Calculated properties

| Compound | Symmetry | System | Functional | Remark | Result | experiment |
|---|---|---|---|---|---|---|
| AlGaNiPd | P4mm, no. 99 | - | hybrid DFT (HSE06) | - | theoretical energy band gap 0.00 eV | - |
| GaLa₄Mg₃ | R-3m, no. 166 | +3% uniaxial strain along [1-100], other dimensions held | HSEsol | - | theoretical energy band gap 0.00 eV | - |
| ilmenite NiO₃Ti | R-3, no. 148 | -0.5% uniaxial strain along [0001] | PBEsol+U | not the ground state | largest local magnetic moment (spin contribution) 1.786 μ_B | unstrained NiO3Ti (R-3): ordered moment = 2.25 μB (for Ni) |
| LuO₄W | P2/c, no. 13 | +2.4% biaxial strain in the (010) plane | MACE-MPA-0 (machine-learned potential) | - | elastic strain energy 11.08 meV per atom; ⟨σ∥⟩ (tension positive) 6.050 GPa | - |
| K₂Li₂SeTe | P4mm, no. 99 | - | DD-r2SCANH | - | theoretical energy band gap 4.27 eV | - |
| AgZn₂ | P-3m1, no. 164 | on the lattice of PtZn2 | hybrid DFT (HSE06) | - | density of states within about 0.2 eV of the Fermi energy 0.219 states/eV per atom; mean Fermi velocity ⟨vF⟩ 13.23 10⁵ m/s | - |
| B₂GaN₂Sb | P3m1, no. 156 | - | DFT (LDA) | - | average volume per atom 12.1 Å³/atom | - |
| BGa₄P₅ | I-4m2, no. 119 | - | DFT (r2SCAN) | - | mh* (harmonic average over directions) 0.240 m₀ | - |
| KBiSSe | R3m | - | GW (G0W0@r2SCAN) | - | theoretical energy band gap 2.15 eV | - |
| Li3YSc2S3Te3 | P31m | - | DFT-PBEsol | - | B0 44 GPa | - |
| Cd₂HgMgS₄ | Pmm2, no. 25 | - | PET-OMat-S (machine-learned potential) | without LO-TO splitting | top zone-centre optical mode 327 cm⁻¹ | - |
| alpha-NiS | P6₃/mmc, no. 194 | - | HSEsol | - | min. optical phonon freq. at Γ (imag. as negative) 120.1 cm⁻¹ | - |
| AlIn₅P₆ | Pmm2, no. 25 | - | r2SCAN0 | - | theoretical minimum direct band gap 2.558 eV | - |
| AsSbSr | Cmcm, no. 63 | - | DFT (r2SCAN) | - | theoretical energy band gap 0.00 eV | - |
| CdMgO₄Zn₂ | Pmm2, no. 25 | - | DFT (LDA) | doubtful: it includes the strain energy of another functional's geometry | heat of formation -1.82 eV per atom | - |
| MgS₃TeZn₃ | P3m1, no. 156 | - | DFT-PBEsol | - | heat of formation -0.74 eV per atom | - |
| Br₆Cs₂Mo | Fm-3m, no. 225 | - | hybrid DFT (HSE06) | - | magnetization M 0.22 Bohr magnetons per atom | - |
| GaInSTe₂ | Cc, no. 9 | - | DFT (r2SCAN) | - | heat of formation -0.53 eV per atom | - |
| B₃BiP₂ | P3m1, no. 156 | - | PET-OMat-S (machine-learned potential) | - | heat of formation 0.23 eV per atom | - |
| LaYV2O8 | I-4 | -1% biaxial strain in the (100) plane | DFT-PBEsol | - | theoretical minimum direct band gap 2.884 eV | - |
| GaSc₃Zn₂ | P-3m1, no. 164 | -0.8% biaxial strain in the (0001) plane | PET-OMat-S (machine-learned potential) | - | min. optical phonon freq. at Γ (imag. as negative) 100.7 cm⁻¹ | - |
| Ir₂PtTi₃ | P4/mmm, no. 123 | +2.4% biaxial strain in the (001) plane, other dimensions held | mBEEF | - | density of states within about 0.2 eV of the Fermi energy 0.983 states/eV per atom; elastic strain energy 25.32 meV per atom; ⟨σ∥⟩ (tension positive) 11.60 GPa | - |
| Pb4SnSe3Te2 | R3m | - | PET-OMat-S (machine-learned potential) | without LO-TO splitting | top zone-centre optical mode 144 cm⁻¹ | - |
| EuCuGe3 | I4mm | - | hybrid DFT (HSE06) | without LO-TO splitting | top zone-centre optical mode 232 cm⁻¹ | - |
| GeSiSn₂ | C2, no. 5 | +1.2% uniaxial strain along [100] | v2-sregTM | doubtful: the gap is so narrow that the bands may be crossed or inverted | theoretical energy band gap 0.04 eV | - |
| Ta6NiPt3 | Amm2 | +1.5% biaxial strain in the (100) plane, other dimensions held | EAM (force field) | without LO-TO splitting | top zone-centre optical mode 165 cm⁻¹ | - |
| BaO₆SeW | P3, no. 143 | - | HSE06+BSE | - | lowest direct exciton binding energy 1.573 eV; excitation energy of the lowest-lying bright excitonic state 3.665 eV; refractive index at 589 nm including excitonic effects 2.115 | - |
| Rh₃Ru | I4/mmm, no. 139 | - | DFT (LDA) | - | average volume per atom 13.2 Å³/atom | - |
| TiSe | P-6m2 | on the lattice of TiS | DFT (r2SCAN) | without LO-TO splitting | top zone-centre optical mode 352 cm⁻¹ | - |
| Cu₂InSn₃ | P-6m2, no. 187 | - | DFT (r2SCAN) | - | ρ0 × λ (∥ c) 9.797 10⁻¹⁶ Ω m² | - |
| CoCuPd₈ | Cmmm, no. 65 | at 3 GPa | SevenNet-0 (machine-learned potential) | - | average volume per atom 14.4 Å³/atom | - |
| Au₃BiSb₂Sn₆ | C2/m, no. 12 | -0.75% uniaxial strain along [001] | PET-OMat-S (machine-learned potential) | - | min. optical phonon freq. at Γ (imag. as negative) 44.42 cm⁻¹ | - |